- ordered In0.25Ga0.5Al0.25As in Pmm2, +0.8% isotropic strain within the (100) plane: HSE06 lowest optical phonon at the zone centre (negative if imaginary) 58.42 cm⁻¹
- Mn3Co in Pm-3m: PET-OMat-S (machine-learned potential) longitudinal speed of sound in a polycrystal 5.833 km/s, transverse speed of sound in a polycrystal 3.549 km/s, elastic Debye temperature 522.5 K
- AlB5Sb5As in Pm: r2SCAN mean distance from the Sb site to its 4 nearest neighbours 2.328 Å
- ordered Si0.5Ge0.5 in Imm2, -1.6% isotropic strain within the (001) plane: HSE06 volume 22.1 Å³/atom
- ordered LaGa0.5Al0.5 in R3m: HISS density of states within about 0.2 eV of the Fermi level 0.485 states/eV per atom, mean Fermi velocity 4.086 10⁵ m/s
- AlPd6Ta in P4/mmm: PET-OMat-S (machine-learned potential) (remark: without LO-TO splitting) top optical phonon 217 cm-1
- antiperovskite SnCa3O in Pm-3m: rev-vdW-DF2 volume 22.5 Å³/atom; vs experiment: volume 22.59 Å³/atom (diffraction)
- Mg2SnSiN4 in I-42m: PBEsol theoretical smallest direct gap 1.831 eV
- CuWTi2 in P4/mmm: rMS-RPBEl theoretical band gap 0.00 eV
- ordered Zn0.2Cd0.8S0.4Se0.6 in R3m: LDA mean electron mass 0.06 m_e
- 1T-platinum(IV) selenide in P-3m1, +0.5% strain applied along the [11-20] axis: HSE12s+SOC density of states within about 0.2 eV of the Fermi level 0.082 states/eV per atom
- ZnPd7 in I4/mmm: HSE06 (remark: without LO-TO splitting) top optical phonon 227 cm-1
- PtSrSb in P63/mmc: r2SCAN energy of formation -1.07 eV/atom
- ordered Cd0.25Mg0.75S0.25Te0.75 in R3m: PET-MAD-S 1.6 (machine-learned potential) energy of formation -1.06 eV/atom
- Al4N3P in Cm, +0.75% shear strain between [010] and [100]: PET-OMat-S (machine-learned potential) (remark: without LO-TO splitting) top optical phonon 629 cm-1
- Pb3S2Cl2 in C2/m: PBEsol energy of formation -0.81 eV/atom
- Hf2CS in R3m: r2SCAN energy of formation -1.51 eV/atom
- YLi2SbSe4 in P2/m: PBEsol theoretical band gap 1.03 eV
- ordered La2Se0.75S2.25 in Pm: MACE-MPA-0+D3(BJ) (machine-learned potential) shear modulus (Hill average) 34.70 GPa, Young's modulus (Hill average) 89.83 GPa, highest zone-centre vibration of the computed cell 287.9 cm⁻¹, energy of mixing from La2S3 and La2Se3 in the Pnma structure 1.248 meV/atom, Poisson's ratio (Hill average) 0.294, longitudinal speed of sound in a polycrystal 4.678 km/s
- MoTiSi3C5 in P3m1: PBEsol volume 11.3 Å³/atom
- AlZn3GaSe6 in R3m: r²SCAN+D3(BJ) density 5.159 g/cm³, mean distance to the nearest neighbour 2.429 Å, lattice constant a 3.885 Å, lattice constant c 56.63 Å, mean distance from the Al site to its 6 nearest neighbours 2.603 Å
- ordered Al0.5Ga0.5Sb0.75P0.25 in Cmm2: rev-vdW-DF2 (remark: doubtful: the gap is so narrow that the bands may be crossed or inverted) theoretical band gap 0.13 eV
- In2Al2NP3 in Cm: HSE06 (remark: doubtful: it includes the strain energy of another functional's geometry) energy of mixing from In4NP3 and Al4NP3 in the Cm structure 54.41 meV/atom
- CoSb2 in I4/mcm: BLYP density of states within about 0.2 eV of the Fermi level 0.952 states/eV per atom
- W2BaS6 in C2/m: PBEsol theoretical smallest direct gap 0.814 eV
- Mn5As in Cmmm: rev-vdW-DF2 (remark: doubtful) density of states within about 0.2 eV of the Fermi level 0.918 states/eV per atom, spin polarisation near the Fermi level 5.91 %, largest spin moment on one atom 2.327 μB
- SnZn2Se4 in P-42m: HSE06 mean electron mass 0.17 m_e
- TlCsO2 in R-3m: r2SCAN (remark: doubtful) hole mass (harmonic mean over directions) 1.174 m_e
- Ti2HfS3Se3 in P3m1: rVV10 bulk modulus 38 GPa
- RuNaF6 in R-3, +0.5% isotropic strain within the (0001) plane: r²SCAN+rVV10 largest spin moment on one atom 2.188 μB
- ordered Ba1.5Sr0.5CuO2Se in I4mm: SevenNet-0 (machine-learned potential) volume 20.3 Å³/atom
- CdK2GeS4 in I-4: SevenNet-0+D3(BJ) (machine-learned potential) elastic constant C11 54.55 GPa, elastic constant C12 23.01 GPa, elastic constant C13 19.45 GPa, elastic constant C33 24.62 GPa, elastic constant C44 8.58 GPa